Computed values

DFT-r2SCAN predicts that HfSbTe (space group Immm) has a volume of 25.4 Å^3/atom.
DFT-r2SCAN gives Ga$_{4}$MnO$_{8}$ (space group C2/m) a volume of 10.8 Å^3/atom.
DFT-r2SCAN gives MgAgF$_{3}$ (space group Imma) a volume of 11.9 Å^3/atom.
r2SCAN+rVV10 gives ordered Cs$_{0.4}$Li$_{0.6}$Br (space group C2/m) a volume of 30.4 Å^3/atom.
HSE06+D3 gives Na2PtSe2 (space group Cmc21) a volume of 20.8 Å^3/atom.
HSE06+D3 gives defect chalcopyrite Ga$_{2}$ZnTe$_{4}$ (space group I$\bar{4}$) a volume of 28.9 Å^3/atom.
DFT-r2SCAN gives MoZr$_{4}$C$_{4}$ (space group I4/m) a volume of 13.7 Å^3/atom.
r2SCAN+U gives V$_{5}$BiO$_{10}$ (space group P1) a volume of 11.4 Å^3/atom.
DFT-HSE06 gives Cu2MnGeS4 (space group Pmn21) a volume of 19.5 Å^3/atom.
DFT-r2SCAN gives Ir$_{2}$LaSi$_{2}$ (space group I4/mmm) a volume of 17.6 Å^3/atom. Measurements on Ir2LaSi2 (I4/mmm) find a volume of 17.18 Å³/atom (diffraction).
DFT-r2SCAN predicts that SrN$_{2}$ (space group I4/mmm) has a volume of 15.4 Å^3/atom.
r2SCAN+U gives V$_{3}$Zn$_{2}$O$_{8}$ (space group P6$_{3}$mc) a volume of 10.5 Å^3/atom.
DFT-PBEsol gives ordered Sr$_{0.75}$Ca$_{0.25}$TiO$_{3}$ (space group Pm) a volume of 11.6 Å^3/atom.
DFT-r2SCAN predicts that Bi$_{2}$Ba$_{4}$O$_{9}$ (space group P6$_{3}$/mmc) has a volume of 18.9 Å^3/atom.
DFT-r2SCAN predicts that LaCa$_{2}$SbO$_{6}$ (space group Pc) (no spin) has a volume of 13.7 Å^3/atom.
r2SCAN+U predicts that raspite (PbWO4) (space group P21/c) has a volume of 15.2 Å^3/atom. As measured, PbWO4 (P21/c) has a volume of 14.89 Å³/atom (diffraction).
r2SCAN+rVV10 predicts that AgSbTe (space group Pnma) has a volume of 32.6 Å^3/atom.
DFT-r2SCAN gives ZrP$_{2}$Se$_{6}$ (space group R3) a volume of 29.1 Å^3/atom.
DFT-r2SCAN gives Ti$_{2}$O$_{3}$ (space group Fddd) (no spin) a volume of 10.5 Å^3/atom. Measurements on Ti2O3 (R-3c) find a volume of 10.53 Å³/atom (diffraction).
DFT-r2SCAN predicts that alpha-AlO$_{2}$H has a volume of 7.4 Å^3/atom. Measurements on it find a volume of 7.38 Å³/atom (diffraction).
DFT-r2SCAN gives Ga$_{2}$Ni$_{2}$Si (space group P$\bar{3}$m1) a volume of 13.0 Å^3/atom.
DFT-r2SCAN gives D03 AlFe$_{3}$ a volume of 12.1 Å^3/atom.
r2SCAN+rVV10 predicts that BaIn2Te2S2 (space group Cccm) has a volume of 33.3 Å^3/atom.
DFT-r2SCAN predicts that MgGeP$_{2}$ (space group I$\bar{4}$2d) has a volume of 22.0 Å^3/atom.